TmIn3 [Pm-3m] by DFT-LDA → E_f -0.46 eV/atom
Tl3AsSe3 [R3m] by RPBE (remark: it relaxed far from the starting structure) → mean atomic volume 41.1 Å³ per atom [measured: volume 28.50 Å³/atom (diffraction)]